Computed values

Calculations on Li2HfWO6 in R-3 with HSE yield a ΘD (elastic) of 543.9 K. Calculations on KAsF₆ in R-3 (+1.5% uniaxial strain along [0001]) with LDA yield an atomic volume of 12.4 Å3/atom. Experimentally, unstrained KAsF6 (R-3) has a volume of 14.17 Å³/atom (291 K, diffraction). Calculations on Ca₂PtO₄ in Cmmm with r²SCAN+D3(BJ)-ATM yield a heat of formation of -2.24 eV atom⁻¹. Calculations on AgInAt₄ in I-4 (-0.8% biaxial strain in the (001) plane) with GGA-PBEsol (remark: doubtful) yield an average high-frequency dielectric constant of 6.547 and a n∞ (orientational average) of 2.559.